Calculated properties

At the PBE+U level, MgMn4O5 (space group P3m1) shows a magnetic moment of 0.00 μB/atom.
According to r2SCAN, rhombohedral NiO (nickel monoxide) (space group No. 166) (under biaxial strain of +3% in the (0001) plane) has a magnetic moment of 0.00 μB/atom.
According to r2SCAN, monoclinic SrEuO2 (space group No. 10) has a magnetic moment of 1.75 μB/atom.
According to revTPSS, orthorhombic PtFe2Mn (space group No. 25) (+3% [010] uniaxial strain, lateral dimensions fixed) has a magnetic moment of 2.41 μB/atom.
According to LDA, orthorhombic NiAgF4 (space group No. 65) has a magnetic moment of 0.21 μB/atom.
When unstrained Fe (bcc, Im-3m) is measured, the saturation moment per atom is 2.2 μB. According to r2SCAN, bcc Fe (space group Im-3m) (-3% biaxial strain in the (001) plane) has a magnetic moment of 2.59 μB/atom.
At the LDA level, orthorhombic VTi3O8 (space group No. 65) (initial structure: Cmmm, form 1) shows a magnetic moment of 0.08 μB/atom.
According to LDA, monoclinic GaMnSe2I (space group No. 10) (at the lattice parameters of MnGaSe2Br) has a magnetic moment of 0.78 μB/atom.
At the r2SCAN level, hexagonal TiF (titanium monofluoride) (space group No. 186) (at 10 GPa) shows a magnetic moment of 0.46 μB/atom.
At the PBE level, TiBiFe2O6 (space group R3) shows a magnetic moment of 0.01 μB/atom.
According to r2SCAN, cubic HgNiF3 (space group No. 221) has a magnetic moment of 0.50 μB/atom.
In the lab, unstrained PdCo (alloy, Fm-3m) shows a saturation moment per atom of 1.165 μB (magnetic induction). At the RPBE level, hexagonal PdCo (space group No. 187) (+1.2% [11-20] uniaxial strain) shows a magnetic moment of 1.12 μB/atom.
At the HSE06 level, a sheet of MnFeTe2 shows a magnetic moment of 1.59 μB/atom.
At the PBEsol level, trigonal Cu2Ru3 (space group No. 164) shows a magnetic moment of 0.18 μB/atom.
At the PBEsol level, cubic Mn (manganese metal) (space group No. 229) (remark: not the ground state) shows a magnetic moment of 0.76 μB/atom.
In experiments on GaFe2O4 (spinel, Fd-3m), the saturation moment per atom is 0.667 μB (slowly cooled). At the PBE level, orthorhombic GaFe2O4 (space group No. 74) shows a magnetic moment of 0.06 μB/atom.